Within HSE06, CoSb2-type iridium pernitride (remark: without LO-TO splitting) is found to have an ω$_{max}$(Γ) of 973 cm^-1. Within vdW-DF-C09, MoFe$_{3}$Si$_{2}$ (space group P4/mmm, No. 123) (uniaxial strain ε = +0.8% along [001]) is found to have an average DOS within approximately ±0.2 eV of the Fermi level of 0.605 states/eV per atom, a total energy per atom referenced to zero strain of 0.761 meV atom⁻¹ and a uniaxial normal stress (compression negative) of 2.433 GPa. La$_{2}$Ni (space group I4/mcm, No. 140) was studied in HSEsol, where its computed band-gap energy equals 0.00 eV. Within SCAN+rVV10, MnRuNiAl (space group F-43m, No. 216) (uniaxial strain ε = +0.75% along [001]) is found to have a magnetic moment of 1.01 μB per atom. Within MS-B86bl, HfZr$_{2}$N$_{2}$ (space group Immm, No. 71) is found to have a formation energy from the elements of -1.38 eV atom⁻¹. CdZnS$_{2}$ (space group P-4m2, No. 115) was studied in PET-OMat-S (machine-learned potential), where its atomic volume equals 23.0 Å^3/atom. Zr$_{4}$Ta$_{4}$Al$_{3}$Ga (space group Amm2, No. 38) was studied in r²SCAN, where its average DOS within approximately ±0.4 eV of the Fermi level equals 0.772 states/eV per atom. PdIn2F6 (space group Fm-3m) was studied in mBJ, where its average electron effective mass equals 3.31 mₑ. Within PBEsol, Sc$_{3}$Se$_{2}$S (space group Immm, No. 71) (uniaxial strain ε = +2% along [001]) is found to have an atomic volume of 18.9 Å^3/atom. AlTe (space group R-3m) (+1.5% biaxial strain in the (0001) plane, other dimensions held) was studied in rev-vdW-DF2, where its computed min. direct gap equals 1.091 eV. BaLa2Se3 (space group P-3m1) (+2.4% shear strain between [11-20] and [0001]) was studied in HSE06, where its softest optical mode frequency at q = 0 (negative if unstable) equals 67.46 cm^-1. Within MACE-MPA-0 (machine-learned potential), Y$_{2}$Ir$_{3}$Zn (space group R-3m, No. 166) (remark: without LO-TO splitting) is found to have an ω$_{max}$(Γ) of 258 cm^-1. Within vdW-DF-C09, BaAu$_{2}$Ga$_{2}$ (space group I4/mmm, No. 139) (+2.25% [001] uniaxial strain, lateral dimensions fixed) is found to have an average DOS within approximately ±0.2 eV of the Fermi level of 0.583 states/eV per atom. Within r²SCAN, HfTiMoNi (space group P4mm, No. 99) is found to have an ab-plane electron-phonon resistivity at room temperature of 24.56 μΩ cm, a phonon resistivity ρ$_{ph}$ parallel to c at room temperature of 32.82 μΩ cm, an electron-phonon coupling parameter of 0.537 and a 300 K electron mean free path of 4.360 nm. Within r2SCAN+D4, CuC$_{2}$NH$_{2}$Br (space group P-1, No. 2) (-1.2% equibiaxial strain in (010)) is found to have an atomic volume of 13.3 Å^3/atom. Experiment gives unstrained CuC2NH2Br (P-1) a volume of 13.89 Å³/atom (120 K, diffraction). Within HSE06, CoNi$_{2}$CuAl$_{4}$ (space group Pmmm, No. 47) is found to have a formation energy from the elements of -0.51 eV atom⁻¹. InGaAlN$_{3}$ (space group P3m1, No. 156) was studied in PBEsol (remark: doubtful), where its orientationally averaged effective hole mass (harmonic average) equals 0.387 mₑ. NaLuO$_{2}$ (space group P6$_{3}$/mmc, No. 194) was studied in WC, where its computed min. direct gap equals 3.443 eV. Within PBEsol, Ti2PdIn (space group P4/mmm) is found to have a θ$_{D}$ from elastic constants of 319.3 K. Within PET-OMat-S (machine-learned potential), BaCuSn3 (space group I4mm) (remark: without LO-TO splitting) is found to have an ω$_{max}$(Γ) of 162 cm^-1. LaCu$_{4}$In (space group Cmmm, No. 65) was studied in HSE06, where its computed band-gap energy equals 0.00 eV. KLuO2 (space group P63/mmc) (on the lattice of KYO2) was studied in PBE0, where its computed band-gap energy equals 5.76 eV. LaOsSi$_{3}$ (space group I4mm, No. 107) (-1% equibiaxial strain in (001)) was studied in SCAN, where its atomic volume equals 17.9 Å^3/atom. Within PET-OMat-S (machine-learned potential), Cd$_{2}$Be$_{2}$S$_{3}$Se (space group Pmm2, No. 25) is found to have an atomic volume of 20.4 Å^3/atom. Ba2AgN (space group R3m) was studied in WC, where its formation energy from the elements equals -0.51 eV atom⁻¹. Pb$_{2}$SnS$_{2}$Te (space group P-3m1, No. 164) was studied in TASK, where its computed band-gap energy equals 0.97 eV. Mg5SSeTe3 (space group No. 160) was studied in PET-MAD-S 1.6 (machine-learned potential), where its C44 equals 13.01 GPa, its Poisson's ratio from the Hill-averaged bulk and shear moduli equals 0.332, its longitudinal wave velocity of the polycrystalline aggregate equals 4.220 km s⁻¹, its transverse acoustic velocity v$_{T}$ in polycrystalline form equals 2.119 km s⁻¹ and its θ$_{D}$ from elastic constants equals 228.3 K. Ti3Cu (space group I4/mmm) was studied in OFR2, where its formation energy from the elements equals 0.03 eV atom⁻¹. Cu$_{2}$TlAlOSe$_{3}$ (space group P1, No. 1) was studied in SevenNet-0 (machine-learned potential) (remark: without LO-TO splitting), where its ω$_{max}$(Γ) equals 662 cm^-1. SrAg2GaSi (space group C2) was studied in optPBE-vdW, where its average DOS within approximately ±0.4 eV of the Fermi level equals 0.405 states/eV per atom. Within MACE-MPA-0 (machine-learned potential), TiNbWRu (space group Pmmm, No. 47) is found to have a shear modulus (VRH average) of 100.7 GPa, a Hill-averaged Young's modulus of 263.5 GPa, a Poisson's ratio from the Hill-averaged bulk and shear moduli of 0.308, a longitudinal wave velocity of the polycrystalline aggregate of 5.721 km s⁻¹, a transverse acoustic velocity v$_{T}$ in polycrystalline form of 3.011 km s⁻¹ and a θ$_{D}$ from elastic constants of 398.5 K. SrPtZn (space group P6$_{3}$/mmc, No. 194) was studied in r²SCAN, where its atomic volume equals 23.5 Å^3/atom.